Computed values

formula	symmetry	system	expt.	theory	remark	net magnetic moment μ [μ_B/atom]
CrGaBr₂F	#123	collinear AFM, moments changing sign from one (100) plane to the next	-	r2SCAN meta-GGA	-	0.0
FeV₂InN	#123	at the lattice parameters of FeCo₂InN	-	rMGGAC	-	0.4
C₆H₁₈Cr₂N₁₂	#148	at 4 gigapascals	-	r²SCAN+rVV10	-	0.2
full-Heusler MnCo₂Ge	-	(111)-plane biaxial strain: +1%	unstrained MnCo2Ge (Fm-3m): saturation moment per atom = 1.267 μB (5 K, SQUID magnetometry)	HISS	-	2.0
Co₆PtGe₄	#156	-	-	HSE12	-	0.9
RbCr5S8	C2/m	+0.5% biaxial strain in the (001) plane	-	mTASK	-	1.1
C₁₆Co₂F₂₄Se₈	#2	at the lattice parameters of C₁₆Co₂F₂₄S₈	-	r²SCAN+rVV10	-	0.0
Fe4IrRhSi2	P-4m2	-	-	DFT (PBEsol)	-	1.2
TbAgS₂	#166	-	-	r2SCAN meta-GGA	-	1.5
Cs2CaMn2Te4	C2/m	-	-	HSE06 hybrid DFT	not the ground state	1.1
Ba₃NiO₄	#167	uniaxial strain ∥ [0001]: +1%	-	r2SCAN meta-GGA	-	0.2
Ti₂Fe₂Ir₂SnAl	#115	uniaxial strain ∥ [110]: -3%	-	WC	-	0.1
TlAgMnSnCl₆	#146	at the lattice parameters of TlAgMnSnBr₆	-	r2SCAN meta-GGA	-	0.5
FeCoPd4Ni10	C2/m	+0.5% uniaxial strain along [010]	-	r2SCAN meta-GGA	-	0.8
K₃CrO₄	#121	-	-	r2SCAN meta-GGA	-	0.1
CoRh₆Pt	#123	-	-	DFT (PBEsol)	-	0.0
MnNi₂Ga	#123	-	MnNi2Ga (L21, Fm-3m): saturation moment per atom = 1.04 μB (spontaneous magnetisation at 4.2 or 5 K)	DFT (PBEsol)	-	1.1
Ba₃CaTi₄O₁₀	#139	-	-	rMS-RPBEl	-	0.1
Hf₂TiVO₈	#25	at 4.5 gigapascals	-	DFT (PBEsol)	-	0.1
Mn3FeCo2	P4/mmm	-	-	r2SCAN meta-GGA	-	2.3
TaCr4Al3	P4/mmm	-	-	r2SCAN meta-GGA	-	1.2
Co3Pt2	P-3m1	+1.5% biaxial strain in the (0001) plane, other dimensions held	-	DFT (PBEsol)	doubtful	1.1
Mn₅Fe	#65	-	-	r2SCAN meta-GGA	doubtful: two programs disagree under PBEsol	3.7
UPd₂Pb₂	#139	-	-	DFT (PBEsol)	-	0.0
VMnFeMg	#131	-	-	r²SCAN+rVV10	doubtful	0.9
Co₂O	#58	at the lattice parameters of Co₂N	-	MS0	doubtful: the cell isn't fully relaxed	1.4
CuAl₂O₄	#227	uniaxial strain ∥ [111]: -0.5%	-	r2SCAN meta-GGA	-	0.1
MoCo	#221	at the lattice parameters of TiCo	-	WC	-	1.0
BaV₂PbO₆	#123	-	-	HSE06 hybrid DFT	-	0.2
Gd₂Si₂O₇	#12	-	-	HSE12	-	1.3
ZrWCoSi₂	#119	-	-	DFT-LDA	-	0.2
CoPd₄Ni₈	#12	-	-	optPBE-vdW	-	0.6